Task: estimate the PBEsol+SOC result for DyKO2 (R-3m, No. 166).
Answer: net magnetic moment μ 1.2 Bohr magnetons per atom

Task: estimate the DFT-HSE06 result for ZrS2 (R-3m, No. 166).
Answer: calculated energy gap 1.6 eV
Experimentally, ZrS2 (1T, P-3m1) has a band gap of 1.7 eV.

Q: What does BLYP give for RhV (P4/mmm, No. 123)?
A: The electronic density of states near the Fermi level (within about 0.4 eV) is 1.090 states/eV per atom.

Task: estimate the HSE03 result for Al2PtNiZr8 (P422, No. 89).
Answer: electronic density of states near the Fermi level (within about 0.4 eV) 1.059 states/eV per atom

Q: What does AM05 give for RbCuC2 (P4/mmm)?
A: The mean atomic volume is 25 Å^3/atom.
Measurements on RbCuC2 (P4/mmm) find a volume of 24.47 Å³/atom (diffraction).

Task: estimate the HSEsol result for a 2D form of CoSe (parallel bilayer, Se-on-Se stacking).
Answer: electronic density of states near the Fermi level (within about 0.2 eV) 0.530 states/eV per atom

Task: estimate the DFT (LDA) result for WVB2 (Imm2, No. 44).
Answer: calculated energy gap 0.0 eV

Task: estimate the DFT-r2SCAN result for BiSr4SbBr2 (P2/m, No. 10) (superlattice period 1 + 1).
Answer: hole conductivity effective mass (directional harmonic mean) 0.492 m0

Q: What does DFT-r2SCAN give for Ga2Pt2Y (P4/nmm, No. 129)?
A: The electronic density of states near the Fermi level (within about 0.4 eV) is 0.463 states/eV per atom.

Q: What does DFT-PBEsol give for RuNb5Si2 (P-4m2, No. 115)?
A: The Debye temperature from elastic constants is 488.8 K.

Task: estimate the DFT-PBEsol result for Ca2PtRhSi2 (P21/m) (2 + 2 superlattice).
Answer: calculated energy gap 0.0 eV

Q: What does SCAN give for Hf3Au (P4/mmm)?
A: The electronic density of states near the Fermi level (within about 0.4 eV) is 0.815 states/eV per atom.

Q: What does DFT-r2SCAN give for Ir2Ta (Cmmm, No. 65)?
A: The electronic density of states near the Fermi level (within about 0.4 eV) is 0.460 states/eV per atom.

Task: estimate the DFT-r2SCAN result for Pb2Si5Ge5 (P-1, No. 2) (superlattice period 2 + 2).
Answer: volumetric mass density 5.276 g/cc, mean nearest-neighbor separation 2.437 Å, lattice parameter along the a axis 7.106 Å, lattice parameter b 8.151 Å, c 9.977 Å and average distance d_avg from Ge to the 4 nearest atoms 2.507 Å

Q: What does SevenNet-0 (machine-learned potential) give for RuNiBaGe2 (I-4m2, No. 119) (remark: doubtful: it relaxed to a cell whose proportions differ from the given one's by over 8%)?
A: The bulk elastic modulus is 58 GPa.

Task: estimate the DFT-r2SCAN result for ZnIr2YLa (Pmmm, No. 47) (superlattice period 1 + 1).
Answer: volumetric mass density 10.71 g/cc, mean nearest-neighbor separation 2.755 Å, lattice parameter along the a axis 4.212 Å, lattice parameter b 5.898 Å, c 8.456 Å and average distance d_avg from La to the 15 nearest atoms 3.327 Å